First-principles data

CuSiO3 (Pmma) by r2SCAN+U => shear modulus μ 29 GPa, Young's modulus (Y) 73 GPa
C14H7O3N2Cl2F (P-1) by r2SCAN+D4 => magnetic moment 0.0 μB/atom
Tl2SnAs2Se6 (P-3) by hybrid DFT (HSE06) => calculated Eg 1.1 eV; vs experiment: band gap = 1.08 eV (powder, diffuse reflectance)
Bi4V2O11 (P21/c) by r2SCAN+U => calculated Eg 2.7 eV
BaSr2AlO4F (I4/mcm) by DFT (r2SCAN) => shear modulus μ 61 GPa, Young's modulus (Y) 153 GPa
Ni23B6 (Fm-3m) by DFT (r2SCAN) => incompressibility 239 GPa
BaSr2Y2Cu2PtO10 (Cm) by r2SCAN+U => magnetic moment 0.0 μB/atom
LiYRuH6 (lithium yttrium ruthenium hydride) (F-43m), element: Li by a learned potential, harmonic, on a structure that the potential relaxed and DFT didn't => frequency of the softest zone-centre optic mode with a machine-learning interatomic potential (negative when imaginary) 189 1/cm, ML-potential frequency of the top Gamma-point phonon excluding the LO shift 1932 1/cm, phonon ω_min over cell-doubling q (ML potential, < 0 if imaginary) 94 1/cm, imaginary soft-mode frequency from an ML potential (most negative value, 0 if none) 0 1/cm, maximum phonon frequency (machine-learning potential) 1944 1/cm, average vibrational frequency calculated with a machine-learned force field 812 1/cm
intermetallic Fe3Pd4 (C2/m) by DFT (r2SCAN) => shear modulus μ 50 GPa, Young's modulus (Y) 138 GPa
triclinic CuWO4 (P-1) by DFT (r2SCAN) => mean atomic volume 11 Å3/atom; vs experiment: volume = 11.10 Å³/atom (diffraction)
BaV2O6 (barium vanadium oxide) (C222), (001)-oriented surface by DFT (r2SCAN) (remark: may be polar) => surface energy 1.7 J m-2
ε1-Cu3Ge (Pmmn), (100) surface by DFT (r2SCAN) => surface energy 1.1 J m-2
Ru5ZnSi4 (ruthenium zinc silicide) (R-3m), (11-20)-oriented surface by DFT (r2SCAN) => surface energy 2.0 J m-2
ZnBe3Te4 (zinc beryllium telluride) (I-42m) by DFT (r2SCAN) => mean atomic volume 24 Å3/atom
KGe3As3 (Pnma), (001)-oriented surface by DFT (r2SCAN) => surface energy 0.3 J m-2
intermetallic Mn2Fe5Al (P4/mmm) by DFT (r2SCAN) => ΔHf 0.0 eV/atom
Sr2SnS5 (P21212) by hybrid DFT (HSE06) => mean atomic volume 24 Å3/atom
RbLiMgS2 (I-4m2) by HSE06, with r2SCAN's spin-orbit correction => calculated bandgap of the PV cell absorber 4.22 eV
orthorhombic TmCoO3, (001)-oriented surface, spin polarization neglected by r2SCAN+U => surface energy 2.0 J m-2
boron subarsenide (B6As) by r2SCAN, at 300 K with vibrations => vibrationally corrected r²SCAN volume at room temperature 9.33 Å3/atom
SrAg8Ga4 (I4/mmm) by DFT (r2SCAN) => density ρ 8.21 g cm⁻³, energy relative to the most stable decomposition products 110 meV atom⁻¹, E_coh 2.85 eV/atom, density of states at the Fermi level 0.38 per eV per atom
YCo2Si2 (yttrium cobalt silicide) (I4/mmm) by the RPA on a reaction (on r2SCAN's orbitals) => energy released on reaction with solid S (RPA) 2.65 eV per S atom
Ga2SiO5 (Pnnm) by hybrid DFT (HSE06) => calculated Eg 5.4 eV
CaY2O4 (Pnma) by DFT (r2SCAN) => ΔHf -3.6 eV/atom
NaBeAs (sodium beryllium arsenide) (P6_3/mmc) by r2SCAN+rVV10 => energy difference (half-Heusler minus reference structure) 316 meV atom⁻¹
C6F8 (P2_1/c), (11-1)-oriented surface by r2SCAN+D4 => surface energy 0.1 J m-2
WCo7 (P-6m2) by DFT (r2SCAN) => maximum on-site magnetic moment 2.03 μB, saturation magnetization 1.15 T, magnitude of the spin polarization at the Fermi level 50 %, FM stabilisation energy against the most favourable competing order 64 meV per magnetic atom
intermetallic AgHg4 (Im-3m) by DFT (r2SCAN) => magnetic moment 0.0 μB/atom
MgBeS2 (magnesium beryllium sulfide) (I-42d) by DFT (r2SCAN) => magnetic moment 0.0 μB/atom
Sr3CaTi4O12 (strontium calcium titanium oxide) (Pm) by hybrid DFT (HSE06) => calculated band-gap energy (incl. SOC) 3.65 eV
Y3ZnN (yttrium zinc nitride) (Pnma), (010)-oriented surface by DFT (r2SCAN) => surface energy 1.3 J m-2
Bi8Se3 (R-3m) by r2SCAN+rVV10 => ΔHf -0.2 eV/atom